DFT results

Task: estimate the RPBE result for Be (P6₃/mmc).
Answer: V/N 8.2 Å^3/atom
As measured, it has a volume of 8.11 Å³/atom (diffraction).

Q: What does PBEsol give for TaNbW₂Mo₂ (Amm2) ((100) in-plane biaxial strain of -0.8%)?
A: The V/N is 15.9 Å^3/atom.

Task: estimate the PET-OMat-S (machine-learned potential) result for L12-ordered Cu₃Ag.
Answer: V/N 13.3 Å^3/atom

Q: What does EAM (force field) give for FeCoPtNi (Pmmm) (-0.8% uniaxial strain along [001])?
A: The V/N is 11.7 Å^3/atom.

Q: What does rSCAN give for h-ScN (P6₃/mmc)?
A: The V/N is 13.4 Å^3/atom.
Experiment gives ScN (Fm-3m) a volume of 11.46 Å³/atom (diffraction).

Task: estimate the PBEsol result for BaSrTi₂O₆ (Amm2).
Answer: V/N 12.3 Å^3/atom

Task: estimate the PBE+U result for Cs₂Cr₆O₁₃ (C2/m).
Answer: V/N 13.3 Å^3/atom

Q: What does PBEsol give for LiSbS₂ (R3̄m)?
A: The V/N is 19.7 Å^3/atom.